Computed values

CuMg11Ni12O24 (P-1) by r2SCAN+U → calculated energy band gap 0.72 eV
TiCa6O8 (Fm-3m) by HSE06 hybrid DFT → volume 13.9 Å³ per atom
In2MnO4 (Imma) by r2SCAN+U → volume 13.1 Å³ per atom
MoHf4N5 (I4/m) by r2SCAN meta-GGA (remark: the magnetic order is undecided) → magnetic moment per atom 0.04 μB per atom
TaUC2 (Pnma), (011) surface by r2SCAN meta-GGA → γ_surf 2.49 J m-2
BiInO4H2 (Cm) by HSE06 hybrid DFT → calculated E_g^dir 3.35 eV
PtSnSb (P213) by r2SCAN meta-GGA → magnetic moment per atom 0.00 μB per atom
LaSi2 (P6/mmm) by r2SCAN meta-GGA → formation energy per atom -0.67 eV atom⁻¹ [measured: LaSi2 (I41/amd): formation enthalpy -44.4 kcal/mol (298 K)]
GaClF2 (P4/ncc) by HSE06 hybrid DFT → calculated E_g^dir 3.76 eV
Zr5CTe3 (Pnma) by DFT (PBEsol) → volume 21.9 Å³ per atom
Ga2Fe5B2 (Cmce) by r2SCAN meta-GGA → formation energy per atom -0.12 eV atom⁻¹
Al3CuLa (I4mm), (112) surface by r2SCAN meta-GGA → γ_surf 1.28 J m-2
B2 AlNi (Pm-3m) by r2SCAN, from the Fermi surface → mean intraband plasma frequency 7.35 eV
zircon VScO4 by r2SCAN+U → compression modulus 165 GPa [measured: bulk modulus 178 GPa (zircon, 300 K, high-pressure powder XRD)]
ZnMgBaSe3 (Cmcm) by HSE06 hybrid DFT → calculated energy band gap 2.72 eV
Au3Nb (I4/mmm) by r2SCAN meta-GGA → modulus of rigidity 48 GPa, Young modulus 132 GPa